- W2Mo3Se10, sheet: HISS calculated largest spacing between adjacent energy levels near the Fermi level 2.003 eV, calculated energy separation between the highest filled and lowest empty states 2.003 eV
- Sr2FeO3F (I4mm), Ru substituting for Fe, 1 in 4: DD-RSH-CAM (remark: doubtful) calculated largest spacing between adjacent energy levels near the Fermi level 2.654 eV, calculated energy separation between the highest filled and lowest empty states 2.654 eV, M$_{tot}$ per cell 6 Bohr magnetons, largest atomic spin magnetic moment 4.300 Bohr magnetons
- wolframite-type magnesium tungsten oxide: DD-PBE0 calculated largest spacing between adjacent energy levels near the Fermi level 5.663 eV, calculated energy separation between the highest filled and lowest empty states 5.663 eV; vs measured: band gap 4.95 eV (77 K, excitation threshold of thermally stimulated luminescence)
- yttrium scandium indium selenide Y$_{2}$ScIn$_{3}$Se$_{6}$ (C2/m): HSE12 calculated largest spacing between adjacent energy levels near the Fermi level 1.168 eV, calculated energy separation between the highest filled and lowest empty states 1.168 eV
- lead cadmium tin selenide Pb$_{3}$CdSn$_{2}$Se$_{6}$ (P1), neutral antisite Cd on the Pb sublattice (site 3 of 3), 24 atoms/cell: B1WC calculated largest spacing between adjacent energy levels near the Fermi level 0.986 eV, calculated energy separation between the highest filled and lowest empty states 0.986 eV
- ZnY$_{2}$GeN$_{4}$ (Pm), C replacing N (next to 2 Ge), 1 out of 16: DFT-HSE06 calculated largest spacing between adjacent energy levels near the Fermi level 1.871 eV, calculated energy separation between the highest filled and lowest empty states 1.871 eV, M$_{tot}$ per cell 1 Bohr magnetons, largest atomic spin magnetic moment 0.372 Bohr magnetons
- radium cadmium phosphide RaCd$_{2}$P$_{2}$ (P$\bar{3}$m1), S replacing P, 1 out of 12: MGGAC calculated largest spacing between adjacent energy levels near the Fermi level 1.373 eV, calculated energy separation between the highest filled and lowest empty states 0.000 eV
- Mg2Ge3O8 (P63mc), neutral Li interstitial, 26-atom cell: DFT-HSE06 calculated largest spacing between adjacent energy levels near the Fermi level 4.254 eV, calculated energy separation between the highest filled and lowest empty states 0.000 eV
- ordered W$_{0.5}$Mo$_{0.5}$S$_{0.25}$Se$_{1.75}$ (P3m1): PBE0@PBE calculated largest spacing between adjacent energy levels near the Fermi level 1.764 eV, calculated energy separation between the highest filled and lowest empty states 1.764 eV
- K2MgSnTe4 (I-42m), Ca substituting for K, 1 in 8: TASK calculated largest spacing between adjacent energy levels near the Fermi level 1.430 eV, calculated energy separation between the highest filled and lowest empty states 0.000 eV
- KAcSeTe (R3m), I substituting for Se, 1 in 7: HSE06+SOC (remark: doubtful: the moment doesn't fit the electron count, so bands are partly filled on this k-mesh) calculated largest spacing between adjacent energy levels near the Fermi level 2.164 eV, M$_{tot}$ per cell 0.784 Bohr magnetons, largest atomic spin magnetic moment 0.036 Bohr magnetons
- MgCu2SiS4 (Pmn21): RS-DDH calculated largest spacing between adjacent energy levels near the Fermi level 3.186 eV, calculated energy separation between the highest filled and lowest empty states 3.186 eV; vs measured: band gap 3.2 eV (powder, UV/Vis/NIR diffuse reflectance)
- rubidium vanadium manganese fluoride Rb$_{2}$VMnF$_{6}$ (Fm$\bar{3}$m), Ti replacing vanadium, 1 out of 4: DSH (remark: doubtful) calculated largest spacing between adjacent energy levels near the Fermi level 3.924 eV, calculated energy separation between the highest filled and lowest empty states 3.924 eV
- ordered Ga$_{0.75}$Al$_{0.25}$P$_{0.5}$As$_{0.5}$ (Pm): DFT-HSE06 calculated largest spacing between adjacent energy levels near the Fermi level 2.048 eV, calculated energy separation between the highest filled and lowest empty states 2.048 eV
- CdCN2 (R-3m): r2SCAN+D4 calculated largest spacing between adjacent energy levels near the Fermi level 2.823 eV, calculated energy separation between the highest filled and lowest empty states 2.823 eV
- Au2SeCl2 (P-1), Bi substituting for Se, 16.7% Bi: HSE06+D3(BJ) calculated largest spacing between adjacent energy levels near the Fermi level 0.471 eV, calculated energy separation between the highest filled and lowest empty states 0.000 eV
- InNa$_{3}$P$_{2}$O$_{8}$ (C2/m), Sn replacing P, 1 out of 8: DFT-r2SCAN calculated largest spacing between adjacent energy levels near the Fermi level 2.694 eV, calculated energy separation between the highest filled and lowest empty states 1.028 eV
- Cs2GeAs2 (Ibam), Ba substituting for Cs, 25% Ba: DFT-PBEsol calculated largest spacing between adjacent energy levels near the Fermi level 0.519 eV, calculated energy separation between the highest filled and lowest empty states 0.000 eV
- InGa4N5 (Cm), neutral Ga vacancy (site 1 of 4), 30-atom cell: DFT-PBEsol calculated largest spacing between adjacent energy levels near the Fermi level 0.661 eV, calculated energy separation between the highest filled and lowest empty states 0.069 eV; vs measured: In0.20Ga0.80N (alloy, P63mc): band gap 2.4 eV (film, 298 K, n-type, corrected for Fermi energy using interpolated electron mass, resonant Raman scattering)
- MgBe2P2 (P-3m1), neutral P vacancy, 45-atom cell: DFT-HSE06 calculated largest spacing between adjacent energy levels near the Fermi level 1.620 eV, calculated energy separation between the highest filled and lowest empty states 0.000 eV
- silicon phosphide (SiP), 2D slab: r2SCAN+D3(BJ) calculated largest spacing between adjacent energy levels near the Fermi level 1.974 eV, calculated energy separation between the highest filled and lowest empty states 1.974 eV
- TiYSi$_{2}$O$_{7}$ (C2): HSEsol (remark: doubtful) calculated largest spacing between adjacent energy levels near the Fermi level 3.102 eV
- In7GaSe5S3 (P3m1): r2SCAN50 calculated largest spacing between adjacent energy levels near the Fermi level 3.338 eV, calculated energy separation between the highest filled and lowest empty states 3.338 eV
- Chevrel-phase Mo$_{3}$Se$_{4}$, I replacing Se (3-fold site), 1 out of 16: DFT-HSE06 calculated largest spacing between adjacent energy levels near the Fermi level 1.603 eV, calculated energy separation between the highest filled and lowest empty states 0.000 eV; vs measured: undoped Mo3Se4 (Chevrel phase, R-3): band gap 0 eV (a metal, no gap)
- rubidium scandium thallium iodide RbScTl$_{2}$I$_{6}$ (R3), Pb replacing Tl (site 1 of 2), 1 out of 6: DSH (remark: doubtful) calculated largest spacing between adjacent energy levels near the Fermi level 2.175 eV, M$_{tot}$ per cell 1 Bohr magnetons
- Tb$_{2}$Ba$_{3}$O$_{5}$Cl$_{2}$ (I4/mmm), Lu replacing Tb, 1 out of 4: DFT-HSE06 (remark: doubtful) calculated largest spacing between adjacent energy levels near the Fermi level 3.612 eV, calculated energy separation between the highest filled and lowest empty states 3.612 eV
- ordered Sc$_{0.25}$In$_{0.5}$Al$_{0.25}$N (R$\bar{3}$m): DFT-HSE06 calculated largest spacing between adjacent energy levels near the Fermi level 2.936 eV, calculated energy separation between the highest filled and lowest empty states 2.936 eV
- CdIn2O4 (I41/amd), Ni substituting for Cd, 1 in 4: DFT-HSE06 (remark: doubtful) calculated largest spacing between adjacent energy levels near the Fermi level 1.719 eV
- magnesium cadmium zinc oxide MgCdZnO$_{3}$ (P2/m): DFT-HSE06 calculated largest spacing between adjacent energy levels near the Fermi level 2.115 eV, calculated energy separation between the highest filled and lowest empty states 2.115 eV
- ordered YTlS$_{0.5}$Se$_{1.5}$ (P3m1): DFT-r2SCAN calculated largest spacing between adjacent energy levels near the Fermi level 1.569 eV, calculated energy separation between the highest filled and lowest empty states 1.569 eV
- ilmenite-type calcium tin oxide, Sc replacing Sn, doped with 12.5% scandium: HISS calculated largest spacing between adjacent energy levels near the Fermi level 4.857 eV, calculated energy separation between the highest filled and lowest empty states 0.701 eV, M$_{tot}$ per cell 1 Bohr magnetons, largest atomic spin magnetic moment 0.307 Bohr magnetons; vs measured: undoped CaSnO3 (R-3): band gap 4.4 eV (powder, optical absorption)
- In6GaSnP6 (P1), pair in the close arrangement: DFT-HSE06 calculated largest spacing between adjacent energy levels near the Fermi level 0.800 eV, calculated energy separation between the highest filled and lowest empty states 0.800 eV